MACE-MPA-0 (machine-learned potential) gives CSi$_8$Sn (Cm) a bulk modulus of 70 GPa.
r2SCAN predicts that a Pb$_3$S$_2$Sn$_2$Te$_3$(010) slab (Cm) (8.7 Å thick film) has a calculated min. direct gap of 1.096 eV.
HSE06 gives a Co$_3$Mn(11-20) slab (P-6m2) (6.1 Å thick film) (remark: doubtful: the cells may differ in a second way, such as a distortion that only some of them made, so their differences needn't come from the stated change) an electron work function of 3.98 eV.
v2-sregTM gives an Ir$_2$Sc$_3$Zn(101) slab (P4/mmm) (9.1 Å thick film) (remark: doubtful) a DOS within ~0.2 eV of E$_F$ of 0.746 states/eV per atom.
HSE06 gives a neutral Sn-on-Au antisite in NiAuSn4 (P4/mmm) (24-atom cell) a DOS within ~0.4 eV of E$_F$ of 0.399 states/eV per atom.
r2SCAN+rVV10 gives P$_\text{O}$ in ferric oxide (Fe$_2$O$_3$) (R-3c) (1/24 substitution) a DOS within ~0.4 eV of E$_F$ of 0.314 states/eV per atom, a DOS spin polarization near E$_F$ of -83.34 % and a max. atomic spin moment m$_s$ of 4.017 μB.
r2SCAN gives a CoNi$_3$Pd(11-20) slab (R3m) (7.6 Å thick film) a DOS within ~0.2 eV of E$_F$ of 0.952 states/eV per atom, a DOS spin polarization near E$_F$ of -68.78 % and a max. atomic spin moment m$_s$ of 2.104 μB.
HSE06 predicts that LaPS (Pnma) has an enthalpy of formation of -1.85 eV atom⁻¹.
HSE06 predicts that neutral V$_\text{O}$ (next to 1 Al, 1 Cu and 2 Ga) in AlCu$_2$GaO$_4$ (Pmma) (supercell size: 32 atoms) has a calculated largest energy gap near the Fermi level of 2.821 eV and a calculated electronic gap between occupied and empty levels of 2.821 eV. Measurements on undoped CuAl0.5Ga0.5O2 (alloy, R-3m) find a band gap of 2.84 eV (optical absorption).
r2SCAN+SOC predicts that an Ag$_2$Mg$_6$Pt(10-11) slab (P-3m1) (11.0 Å thick film) (remark: doubtful: it includes the strain energy of another functional's geometry) has an E$_{surf}$ of 0.93 J m-2.
HSE12s predicts that an AlInN$_2$(010) slab (Pna2$_1$) (10.0 Å thick film) has a calculated min. direct gap of 2.551 eV. When Al0.5In0.5N (alloy, wurtzite, P63mc) is measured, the optical gap is 2.56 eV (film, sputtered on sapphire, degenerate n-type 10^20-10^21 cm-3, Burstein-Moss shifted).
r2SCAN gives an Ir$_3$Ru$_2$Zn(110) slab (P4/mmm) (7.6 Å thick film) an electron work function of 5.15 eV.